crystal & space group & system & expt. & method & remark & result \\
\hline
CsRbO & F-43m & - & - & PBEsol & - & energy of mixing from Rb2O and Cs2O in the Fm-3m structure 5.927 meV/atom \\
ordered In$_{0.5}$Ga$_{0.5}$N & P3m1, no. 156 & neutral indium vacancy (site 1 of 2), supercell of 32 atoms & In0.5Ga0.5N (alloy, wurtzite, P63mc): band gap 1.75 eV (film, 295 K, optical absorption) & HSE06+D3(BJ) & - & calculated widest gap near the Fermi level 0.683 eV; calculated gap between filled and empty levels 0.441 eV; net spin moment of the cell 3 μB; largest spin moment on one atom 0.507 μB \\
hexagonal close-packed Ag & - & neutral lattice vacancy, supercell of 36 atoms & - & PBEsol & - & mean outward shift of the defect site's first shell of neighbours -0.026 Å; largest shift of a host atom 0.027 Å \\
PdPt3 & Pm-3m & - & - & WC & - & elastic Debye temperature 249.5 K \\
La2ScAlO6 & R-3 & - & - & PBE & doubtful: it includes the strain energy of another functional's geometry & formation energy -3.4 eV per atom \\
CdPd$_5$Se & P4/mmm, no. 123 & - & - & PBE & - & density of states within about 0.4 eV of the Fermi level 0.377 states/eV per atom \\
zinc-blende Si$_{0.5}$Ge$_{0.5}$ & - & (110) facet, H-capped slab of thickness 7.9 Å & - & HSE06@PBE & - & calculated smallest direct gap 1.866 eV \\
Si$_4$C & Cm, no. 8 & neutral silicon vacancy (site 8 of 8), supercell of 30 atoms & - & optB88-vdW & - & density of states within about 0.4 eV of the Fermi level 0.212 states/eV per atom \\
VTi$_5$N$_6$ & C2/m, no. 12 & (100) facet, 18.8 Å thin film & - & PET-OMat-S (machine-learned potential) & - & surface energy 1.0 J/m² \\
GeSi$_{11}$ & Cm, no. 8 & neutral silicon vacancy (site 9 of 11), in the germanium-rich limit, using a cell of 36 atoms & - & PET-OMat-S (machine-learned potential) & - & formation energy 3.4 eV \\
RuHf & - & film, in (110) orientation,, ~11 Å thick, outermost Hf replaced by Be & - & PBEsol+SOC & - & work function 4.5 eV \\
Au$_3$SbS$_3$ & R3c, no. 161 & - & - & PBEsol & - & formation energy -0.1 eV per atom \\